When orthorhombic Li1 P1 Sr1 (space group Pnma, #62) is calculated with DFT-PBEsol, the average volume per atom is 21.0 Å^3/atom.
We ran r²SCAN+SOC on the (010) face of orthorhombic Al3 La3 Si1 (space group Imm2, #44) (6.6 Å film) and found that its calculated band-gap energy is 0.00 eV.
When the (010) surface of Sc6Se5 (space group C2/m) (11.3 Å film) is calculated with DFT-r2SCAN, the mean nearest-neighbour distance is 2.678 angstrom, the geometric slab thickness excluding atomic radii is 9.724 angstrom and the closest atom–atom distance is 2.637 angstrom.
We ran DD-r²SCANH+SOC on trigonal Cu2 S13 Se1 Sn2 Y6 (space group P3, #143) and found that its calculated width of the largest electronic gap close to E<sub>F</sub> is 2.794 eV and its calculated E<sub>LUMO</sub> − E<sub>HOMO</sub> is 2.794 eV.
When the (110) face of tetragonal Ag5 Au4 (space group I4/mmm, #139) (12.2 Å film) is calculated with DFT-PBEsol, the calculated band-gap energy is 0.00 eV.
We ran SOGGA11 on neutral Sr<sub>Ba</sub> in rhombohedral Ba1 Cu1 Sr2 (space group R3m, #160) (28-atom cell) and found that its density of electronic states g(E) within roughly 0.4 eV on either side of the Fermi level is 1.118 states/eV per atom.
When Cu<sub>Pd</sub> (site 4 of 4) in tetragonal Pd9 Ti2 Y1 (space group P4/mmm, #123) (1 in 18) is calculated with DFT-PBEsol, the energy of substitution is 0.70 eV.
We ran DFT-PBEsol on the (100) face of tetragonal Ba2 Cl1 In1 O3 (space group P4/nmm, #129) (6.3 Å film) and found that its surface energy per unit area is 0.76 J/m^2.
When cubic Hf2 Rh1 (space group Fd-3m, #227) is calculated with DFT-HSE06, the E<sub>f</sub> is -0.73 eV per atom. In the lab, it shows a formation enthalpy of -201 kJ/mol (give or take 0.016).
We ran mBEEF on tetragonal Bi3 La4 Te1 (space group I4/mmm, #139) and found that its density of electronic states g(E) within roughly 0.4 eV on either side of the Fermi level is 0.376 states/eV per atom.
When neutral Va<sub>Ru</sub> in hexagonal As1 Mg1 Ru1 (space group P-62m, #189) (54-atom cell, from the pure elements) is calculated with DFT-PBEsol, the E<sub>form</sub> is 0.92 eV.
We ran DFT-r2SCAN on Co<sub>Cr</sub> in trigonal Cr1 Na1 Se2 (space group P-3m1, #164) (1 in 9) and found that its energy of substitution is 1.84 eV.
We ran DFT-r2SCAN on Ga<sub>Si</sub> in tetragonal tristrontium silicate (space group P4/ncc, #130) (1 in 4) and found that its calculated width of the largest electronic gap close to E<sub>F</sub> is 4.668 eV and its calculated E<sub>LUMO</sub> − E<sub>HOMO</sub> is 0.000 eV.
We ran MACE-MPA-0 (machine-learned potential) on the (010) face of orthorhombic Ag5 Sn1 (space group Cmmm, #65) (18.1 Å film) and found that its surface energy per unit area is 0.91 J/m^2.
We ran optB88-vdW on C<sub>B</sub> (next to 4 As) in rhombohedral As2 B4 P1 Sb1 (space group R3m, #160) (1 in 16) and found that its calculated E<sub>LUMO</sub> − E<sub>HOMO</sub> is 0.000 eV.
When neutral Au<sub>K</sub> in monoclinic Au1 K1 Rb1 Sb1 (space group P2<sub>1</sub>/m, #11) (32-atom cell) is calculated with DFT (LDA), the calculated width of the largest electronic gap close to E<sub>F</sub> is 0.870 eV and the calculated E<sub>LUMO</sub> − E<sub>HOMO</sub> is 0.870 eV.
When Mn<sub>Co</sub> (site 1 of 2) in monoclinic Co3 O6 Y1 (space group C2/m, #12) (1 in 9) is calculated with HSEsol (remark: doubtful), the calculated width of the largest electronic gap close to E<sub>F</sub> is 2.433 eV.
We ran DFT-r2SCAN on orthorhombic C4 Nb1 Sc1 Zr2 (space group Imma, #74) and found that its average volume per atom is 12.4 Å^3/atom.
We ran DFT-r2SCAN on S substituting for Cl in Li2IrCl6 (space group R-3) (16.7% S) and found that its density of electronic states g(E) within roughly 0.4 eV on either side of the Fermi level is 0.056 states/eV per atom, its electron spin polarization in an energy window around E<sub>F</sub> is -47.21 %, its total spin moment m<sub>s</sub> of the cell is 2 Bohr magnetons and its maximum site-projected spin moment is 0.727 Bohr magnetons.
We ran sX-LDA on tetragonal Al1 O2 S1 Y1 (space group P4mm, #99) and found that its calculated width of the largest electronic gap close to E<sub>F</sub> is 4.127 eV and its calculated E<sub>LUMO</sub> − E<sub>HOMO</sub> is 4.127 eV.
When tetragonal La1 Sc3 Zn4 (space group P4/mmm, #123) is calculated with r²SCAN+SOC, the density of electronic states g(E) within roughly 0.4 eV on either side of the Fermi level is 0.833 states/eV per atom.
We ran MACE-MPA-0 (machine-learned potential) on rhombohedral Cu2 Ir1 Mg4 (space group R-3m, #166) and found that its elastic modulus C<sub>44</sub> is 31.23 GPa, its ν<sub>VRH</sub> is 0.305, its polycrystalline longitudinal sound velocity is 4.127 km s⁻¹, its transverse acoustic velocity v<sub>T</sub> in polycrystalline form is 2.186 km s⁻¹ and its Debye temperature derived from elastic moduli is 281.3 K.
We ran DFT-HSE06 on neutral Va<sub>Hf</sub> in hexagonal Al3 Co1 Cu1 Hf3 Rh1 (space group P-6, #174) (27-atom cell) and found that its density of electronic states g(E) within roughly 0.4 eV on either side of the Fermi level is 0.384 states/eV per atom.
When the (100) face of monoclinic Co7 Ir1 Ni2 (space group C2/m, #12) (6.2 Å film) is calculated with HISS, the magnetic moment per atom is 1.65 μB/atom.
When a (111) film of Ti6Al2C (about 14 Å thick (on the ordered crystal's own axes), with Ga for the outermost Al) is calculated with DFT-PBEsol, the density of electronic states g(E) within roughly 0.2 eV on either side of the Fermi level is 1.296 states/eV per atom, the electron spin polarization in an energy window around E<sub>F</sub> is 17.62 % and the maximum site-projected spin moment is 0.322 Bohr magnetons.
We ran BEEF-vdW on Al<sub>In</sub> in A15 Nb<sub>3</sub>In (1 in 8) (remark: doubtful: it includes the strain energy of another functional's geometry) and found that its energy of substitution is -0.99 eV.
When the (100) face of tetragonal Ag4 Sr1 (space group I4/mmm, #139) (6.4 Å film) is calculated with DFT-HSE06 (remark: doubtful), the density of electronic states g(E) within roughly 0.2 eV on either side of the Fermi level is 0.311 states/eV per atom.
When neutral Va<sub>Si</sub> in tetragonal Ge11 Si1 (space group P-4m2, #115) (48-atom cell) is calculated with DFT-HSE06, the calculated E<sub>LUMO</sub> − E<sub>HOMO</sub> is 0.000 eV.
When TiMo2Si3Ge3 (space group C2) is calculated with DFT-HSE06, the E<sub>f</sub> is -0.36 eV per atom.
When the (001) surface of pyrite PdN2 (space group Pa-3) (7.3 Å film) is calculated with DFT-PBEsol (remark: doubtful: the cells may differ in a second way, such as a distortion that only some of them made, so their differences needn't come from the stated change), the surface energy per unit area is -0.61 J/m^2.
When Br substituting for Cl in Na2H4BO4Cl (space group P4/nmm) (1 in 4) is calculated with r²SCAN-L (remark: doubtful: it includes the strain energy of another functional's geometry), the energy of substitution is 0.53 eV.
When neutral Fe<sub>Pb</sub> in monoclinic Fe1 O6 Pb1 Sr2 (space group P2<sub>1</sub>/c, #14) (40-atom cell, from the pure elements) is calculated with DFT (LDA) (remark: not the ground state; doubtful: it includes the strain energy of another functional's geometry), the E<sub>form</sub> is -1.28 eV.